## BN (F-43m)
GGA-PBE results
bulk modulus: 371 GPa
experimental value: bulk modulus 387 GPa (cubic)

## hcp Tc (P63/mmc)
GGA-PBEsol results
bulk modulus: 330 GPa
experimental value: bulk modulus 281 GPa (hcp, polycrystal, 298 K)

## K4HF3 (Pm-3m, cubic)
PET-OMAD-S (machine-learned potential) results
bulk modulus: 26 GPa

## La3YN (Pm-3m)
r²SCAN results
bulk modulus: 53 GPa

## LuRu (Pm-3m)
PET-OMAD-S (machine-learned potential) results
bulk modulus: 131 GPa

## perovskite ZnKF3 (Pm-3m, cubic)
GGA-PBEsol results
bulk modulus: 82 GPa
experimental value: bulk modulus 77.6 GPa (from measured elastic constants)

## ordered Ba0.375Sr0.625 (I4/mmm, tetragonal)
GGA-PBEsol results
bulk modulus: 11 GPa

## marcasite-type RuP2
LDA results
bulk modulus: 216 GPa

## Ge2SiC (P-4m2, tetragonal), +3% biaxial strain in the (001) plane
GGA-PBEsol results
bulk modulus: 93 GPa

## zinc-blende GaAs (F-43m, cubic)
GGA-PBEsol results
bulk modulus: 69 GPa
experimental value: bulk modulus 78.4 GPa (zincblende)

## half-Heusler BiCuMg
GGA-PBEsol results
bulk modulus: 65 GPa

## L12 TaIr3 (Pm-3m)
PET-OMAD-S (machine-learned potential) results
bulk modulus: 323 GPa